DFT results

Q: What does GGA-PBEsol give for a WGeSi(001) slab (Cmcm) (4.6 Å slab)?
A: The DOS near E$_{F}$ (about ±0.2 eV) is 0.878 states/eV per atom.

Q: What does r2SCAN+D4 give for the (110) surface plane of Li-In compound LiIn (Pm$\bar{3}$m) (9.4 Å slab)?
A: The work function φ is 3.5 eV.

Task: estimate the GGA-PBEsol result for GeSi$_{2}$ (Cm).
Answer: calculated widest gap in the density of states around E$_{F}$ 0.377 eV and calculated E$_{LUMO}$ − E$_{HOMO}$ 0.377 eV

Task: estimate the HSE06 result for a 2D form of platinum(IV) sulfide (PtS$_{2}$) (P$\bar{3}$m1) (4 monolayers).
Answer: ionization potential 5.7 eV

Task: estimate the GGA-PBEsol result for Ga substituting for Al (14-fold site) in PtNi2Al3 (Cmmm) (16.7% Ga).
Answer: length of lattice vector a 4.134 Å, b-axis lattice constant 12.38 Å, cell length c 2.975 Å, average distance from the dopant site to its 14 nearest neighbors 2.717 Å and volume change per atom 0.176 %

Q: What does LDA give for a sheet of C (R-3m) (2 layers)?
A: The cleavage energy E$_{cl}$ is 0.2 J/m2.

Task: estimate the HSE06 result for a PbSn$_{2}$SSe$_{2}$(10$\bar{1}$0) slab (P$\bar{3}$m1) (10.9 Å slab) (remark: doubtful: the step to a band edge, which was taken from another method's bands, may not hold here).
Answer: calculated minimum direct energy gap 0.651 eV

Q: What does HSE06@PBE give for the (100) surface of Cs2PdI6 (I4/mmm) (4.6 Å film)?
A: The CBM depth below vacuum is 4.6 eV.

Task: estimate the GGA-PBEsol result for a neutral Sn monovacancy in Mg-Cu-Sn compound MgCuSn (F$\bar{4}$3m) (24-atom supercell).
Answer: DOS near E$_{F}$ (about ±0.4 eV) 0.359 states/eV per atom

Task: estimate the GGA-PBE result for an In$_{4}$GaAs$_{2}$Sb$_{3}$(11$\bar{2}$0) slab (R3m) (6.7 Å slab).
Answer: ionization potential 4.6 eV

Q: What does HSE06@PBE give for the (110) surface of SnSiO4 (I41/amd) (7.0 Å film)?
A: The calculated minimum direct energy gap is 3.329 eV.

Q: What does GGA-PBEsol give for substitutional Pb on the Sc site in scandium indium aluminum oxide (ScIn$_{2}$AlO$_{6}$) (R3) (substituted fraction x = 1/4) (remark: doubtful)?
A: The net magnetic moment of the simulation cell (spin only) is 0.926 μB.

Task: estimate the GGA-PBE result for a LaSi$_{2}$NbO$_{8}$(100) slab (I$\bar{4}$m2) (6.9 Å slab).
Answer: ionization potential 7.3 eV

Q: What does revPBE+D3(BJ) give for substitutional Ag on the Mg site in calcium magnesium fluoride (CaMgF$_{4}$) (Cmmm) (substituted fraction x = 1/4)?
A: The calculated widest gap in the density of states around E$_{F}$ is 4.382 eV and the calculated E$_{LUMO}$ − E$_{HOMO}$ is 0.651 eV.

Q: What does GGA-PBE give for the (11$\bar{2}$0) surface plane of tantalum niobium nitride (TaNbN$_{2}$) (P$\bar{6}$m2) (7.4 Å slab)?
A: The DOS near E$_{F}$ (about ±0.2 eV) is 0.459 states/eV per atom.

Q: What does PBE+D3(BJ) give for tin platinum selenide (SnPtSe$_{4}$) (P$\bar{3}$m1)?
A: The DOS near E$_{F}$ (about ±0.4 eV) is 0.216 states/eV per atom.

Task: estimate the GGA-PBEsol result for substitutional B on the N site (site 2 of 2) in Hf$_{4}$CN$_{3}$ (I4/mmm) (6.67% B substitution).
Answer: DOS near E$_{F}$ (about ±0.4 eV) 0.236 states/eV per atom

Q: What does GGA-PBEsol give for the (11$\bar{2}$0) surface plane of lanthanum silver oxide (LaAgO$_{2}$) (R$\bar{3}$m) (5.7 Å slab)?
A: The ionization potential is 3.9 eV.

Q: What does GGA-PBEsol give for Bi3Se2S (P-3m1)?
A: The volume is 26 Å³/atom.

Q: What does GGA-PBE give for TaNbCN (R3m)?
A: The DOS near E$_{F}$ (about ±0.4 eV) is 0.302 states/eV per atom.

Q: What does r²SCAN give for the (11$\bar{2}$0) surface plane of La-Ti-Al compound LaTiAl$_{4}$ (P6/mmm) (4.5 Å slab)?
A: The surface energy σ is 1.2 J/m2.

Task: estimate the GGA-PBEsol result for a monoclinic zirconium dioxide(010) slab (P2$_{1}$/c) (10.4 Å slab).
Answer: ionization potential 3.6 eV

Task: estimate the GGA-PBE result for calcium iridate (CaIrO$_{3}$) (Cmcm).
Answer: volume 12 Å³/atom
As measured, it has a volume of 11.34 Å³/atom (diffraction).

Q: What does GGA-PBE give for the (100) surface plane of tungsten titanium oxide (WTiO$_{4}$) (Cmmm) (13.3 Å slab)?
A: The calculated bandgap energy is 0.0 eV.

Q: What does GGA-PBEsol give for the (11$\bar{2}$0) surface plane of gallium aluminum oxide (GaAl$_{3}$O$_{6}$) (R$\bar{3}$) (9.7 Å slab)?
A: The average nearest-neighbour interatomic distance is 1.821 Å, the vertical distance between the film's topmost and bottommost nuclei is 9.109 Å and the minimum nearest-neighbour distance is 1.698 Å.

Task: estimate the GGA-PBEsol result for a RuAsN(100) slab (Pmn2$_{1}$) (7.1 Å slab).
Answer: surface energy σ 1.7 J/m2

Q: What does LDA give for wurtzite cadmium sulphide?
A: The calculated widest gap in the density of states around E$_{F}$ is 0.920 eV and the calculated E$_{LUMO}$ − E$_{HOMO}$ is 0.920 eV.
In experiments on CdS (P63mc), the band gap is 2.42 eV (wurtzite, at Γ).

Task: estimate the r2SCAN+SOC result for P substituting for S in PaSO (F-43m) (1 in 8).
Answer: substitution energy 1.4 eV

Task: estimate the LDA result for a B11 TiCu(001) slab (11.7 Å slab) (remark: doubtful: it includes the strain energy of another functional's geometry).
Answer: surface energy σ 2.8 J/m2

Task: estimate the MACE-MPA-0+D3(BJ) (machine-learned potential) result for the (11$\bar{2}$0) surface plane of yttrium scandium aluminum nitride (YScAlN$_{3}$) (P3m1) (4.7 Å slab).
Answer: surface energy σ 2.6 J/m2

Q: What does GGA-PBE give for niobium disilicide (NbSi$_{2}$) (P3$_{2}$12)?
A: The DOS near E$_{F}$ (about ±0.4 eV) is 0.323 states/eV per atom.

Task: estimate the GGA-PBE result for erbium ruthenium nickel silicide (ErRuNiSi$_{2}$) (I$\bar{4}$m2).
Answer: volume 16 Å³/atom